DFT results

| compound | space group | case | functional | remark | result | lab value |
|---|---|---|---|---|---|---|
| hydroxylated (101) face of α-cristobalite SiO₂ with 4.9 OH nm⁻² present as single silanols | - | band of the antisymmetric C-H stretch of CH3 bonded to O (6 modes per cell) at the reacting site after the step O-H* + Hf(OMe)4 → O-Hf(OMe)3* + MeOH, simulation cell of 1.6 nm² | rev-vdW-DF2 | not checked against measurements; the product may have lower forms | IR intensity per cell from the dynamic dipole normal to the surface 38 km/mol | - |
| the reactant complex of the gas-phase oxidative addition W(CO)5 + Si2H6 → W(SiH3)2(CO)5 | - | singlet | ωB97X-D3(BJ) | - | length of the silicon–silicon bond that breaks during the reaction 2.32 angstrom; Mayer bond order of the silicon–silicon bond that breaks during the reaction 0.94; bond distance d_W–Si of the shorter bond created by the reaction 2.74 angstrom; Mayer bond order of the shorter W-Si bond formed in the reaction 0.43; internuclear distance R(W–Si) for the longer bond formed on going from reactants to products 4.00 angstrom; Mayer bond order (MBO) of the longer W–Si bond made in the reaction 0.00 | - |
| gaseous AsOI2⁺ | - | singlet, rearranged, cation of: diiodooxoarsenic | ωB97X-D3(BJ) | - | harmonic wave number ν̃ of vibration 1 of 6 in order of increasing energy 64 cm^-1; harmonic wave number ν̃ of vibration 2 of 6 in order of increasing energy 122 cm^-1; harmonic wave number ν̃ of vibration 3 of 6 in order of increasing energy 126 cm^-1; harmonic wave number ν̃ of vibration 4 of 6 in order of increasing energy 186 cm^-1; harmonic wave number ν̃ of vibration 5 of 6 in order of increasing energy 248 cm^-1; harmonic wave number ν̃ of vibration 6 of 6 in order of increasing energy 1148 cm^-1 | - |
| clean (0001) surface of ruthenium | - | reaction C4H10O3P* + H2 → BuPO3H2 + H* at a full inhibitor layer of butylphosphonic acid (bound by BuPO3H2 → PC4H10O3* + ½ H2; 5.7 per nm²), supercell area of 1.57 nm² | r²SCAN+rVV10 | this method missed its lab check on layers' densities and losses; includes a rearrangement of the surface | ETS − EIS, with the adsorbed state as initial state (IS) 0.77 eV | - |
| one Nb atom on a free-standing octahedral (1T) ZrS₂ monolayer missing one S atom from its upper face | - | - | rev-vdW-DF2 on r²SCAN+rVV10 geometries | not checked against measurements | penetration barrier from above, relative to the landing site 1.17 eV; Ea for penetration of the sheet from below, from the landing site 1.98 eV | - |
| Cu-Al compound CuAl | C2/m, monoclinic | Cu vacancy, β = 125° cell setting, Wyckoff site with 4 equivalent positions per conventional cell, site symmetry m, lowest among such forms found | PBEsol + dilute-defect thermodynamics with r²SCAN vibrations | the same calculation in r2SCAN missed its lab check on diffusion in compounds | log10 ceq (per lattice site) at 400 °C, stoichiometric composition -3.4; log10 of the equilibrium defect concentration per lattice site at 400 °C with 0.2 at.% excess Al -2.8; log10 of the equilibrium defect concentration per lattice site at 400 °C with 0.2 at.% excess Cu -3.9 | - |
| the second transition state in the aqueous cleavage of the Si-O bond of SiF2-O in the ring SiF2O(SiH2O)4 (a cluster model of SiO2) by HF | - | 3 further explicit waters, etchant at 1 mol/L, associative path; at this point: Si-O breaks and H transfer | ωB97M-V/SMD//B3LYP-D4 | - | Si(central)–O(leaving) Wiberg index 0.22; IAO charge on the central Si atom 2.08 e; intrinsic atomic orbital (IAO) charge of the departing oxygen -0.88 e | - |
| NbCl₅ + Al(C₂H₅)₃ → Nb(C₂H₅)Cl₄ + Al(C₂H₅)₂Cl (gas-phase ligand exchange) | - | - | ωB97X-D3(BJ) | - | entropy of reaction at 298 K and 1 bar 10.3 J/(mol K); ZPE correction to ΔH_rxn 3.9 kJ/mol | - |
| a-InGaZnO (In:Ga:Zn = 2:1:2) | - | Zn atom (bonded to 4 O; 3.61 Å from the defect) at interstitial H (charge +1; as a hydroxyl; nearest metals Ga at 2.3 Å, Ga at 2.5 Å, Zn at 2.7 Å, Ga at 3.3 Å and In at 3.3 Å) | DFT-r2SCAN | not checked against measurements; a learned potential made the glass; includes a lasting rearrangement of the glass; without the cell's charged background, about 0.2 eV higher per unit of positive charge; with the core hole its sign may differ | Zn 1s binding energy shift in the initial-state approximation, relative to the Zn mean in the pristine film 0.02 eV; initial-state contribution to the Zn 1s binding energy shift, referenced to the same atom with no defect present 0.12 eV | - |
| thermal ALD process for TaSi₂ with TaBr₅ as the first precursor and SiH₃Cl as the second reactant on Si-terminated TaSi₂(101̄2) | - | doses: 10 Pa for 2 s then 100 Pa for 10 s, with 5 s purges | a mean-field microkinetic model on RPBE//rev-vdW-DF2 (worse than guessing on published processes) | this model missed its lab check; some by-products' volatility is assumed; saturation is unsure, as dense layers rebuild the surface; no growth of TaSi2; that may be false, as this functional puts deposition too far uphill | net Si gain per ALD cycle at a substrate temperature of 400 °C 0.13 atoms/nm²; net Ta gain per ALD cycle at a substrate temperature of 400 °C 0.067 atoms/nm² | - |
| the reaction CH2CHCH2* + O* → CH2CCH2* + OH* on Mo(321) | - | - | r²SCAN+rVV10//rev-vdW-DF2 | the same calculation in rev-vdW-DF2 missed its lab check | Ea relative to separately adsorbed reactants 1.71 eV | - |
| gaseous SbCl | - | name: antimony monochloride | CCSD(T)//ωB97X-D3(BJ) | not checked against measurements | VIE 8.42 eV; ionization energy (adiabatic) 8.38 eV; EA_vert 1.36 eV; AEA 1.51 eV; vertical electron detachment energy of the anion 1.57 eV | - |
| gaseous NH2I⁺ | - | doublet, cation of: iodoamine | ωB97X-D3(BJ) | - | harmonic wave number ν̃ of vibration 1 of 6 in order of increasing energy 464 cm^-1; harmonic wave number ν̃ of vibration 2 of 6 in order of increasing energy 757 cm^-1; harmonic wave number ν̃ of vibration 3 of 6 in order of increasing energy 936 cm^-1; harmonic wave number ν̃ of vibration 4 of 6 in order of increasing energy 1569 cm^-1; harmonic wave number ν̃ of vibration 5 of 6 in order of increasing energy 3514 cm^-1; harmonic wave number ν̃ of vibration 6 of 6 in order of increasing energy 3648 cm^-1 | - |
| hydrogenated amorphous silicon carbide (SiC:H) with 42% H (modelled as Si40C44H60) | - | one Ar atom, at one cell's lowest site, centred 2.14 Å from the nearest atom of the undisturbed glass, closest contact Ar to H 2.22 Å, at rest | r²SCAN+rVV10 | the glass is a bond-switching model | highest harmonic frequency from the guest-only partial Hessian 180 cm^-1; harmonic vibrational frequency of the guest's 2nd highest mode with the glass atoms frozen 140 cm^-1; 3rd highest harmonic normal-mode frequency of the gas species with the glass network fixed 100 cm^-1 | - |
| Sr-Pb compound SrPb | Cmcm, orthorhombic | c < a < b setting | RPBE | - | cell parameter a 5.200 angstrom; b lattice parameter 12.613 angstrom; c-axis lattice parameter 4.777 angstrom | a = 5.018, b = 12.23, c = 4.648 Å (diffraction, on the paper's own axes) |
| a-InGaZnO (In:Ga:Zn = 1:1:4) | - | O atom (bonded to 2 Ga and 1 Zn at 1.79 to 2.10 Å), defect-free, melt-quenched sample 2 | DFT-r2SCAN | such values missed their lab check; a learned potential made the glass | ¹⁷O C_Q 4.64 MHz; quadrupolar asymmetry parameter ηQ 0.77 | - |